Simulation summary

When SnPb2F6 in P-1, No. 2 is calculated with GGA-PBE, the formation energy per atom is -2.32 eV per atom. When NaCl-type SnSb is calculated with r2SCAN+rVV10, the volume is 28.5 Å³ per atom. Measurements on it find a volume of 28.79 Å³/atom (diffraction). We ran r²SCAN on ZnFe3Mn4C2 in R-3m, No. 166 and found that its magnetic moment is 0.00 μB per atom. When RuNiLaBaO6 in R3, No. 146 is calculated with GGA-PBEsol, the maximum local magnetic moment is 1.40 μ_B, the μ0M is 0.00 T and the energy change from FM to the most stable non-FM ordering is -82 meV per magnetic atom. We ran r2SCAN+rVV10 on Rb8O2Br6 in I4/mmm, No. 139 and found that its volume is 39.1 Å³ per atom. When Au4Ho3Sb4 in I-42m, No. 121 is calculated with r²SCAN, the density is 10.28 g cm⁻³, the energy relative to competing phases is 51 meV atom⁻¹ and the total DOS at the Fermi energy is 0.29 per eV per atom. When VNb3Rb4O12 in I4mm, No. 107 is calculated with r2SCAN+rVV10, the density is 4.66 g cm⁻³ and the energy of cohesion is 5.81 eV per atom. We ran r²SCAN on Sr2VSiO6 in Fm-3m and found that its formation energy per atom is -3.03 eV per atom.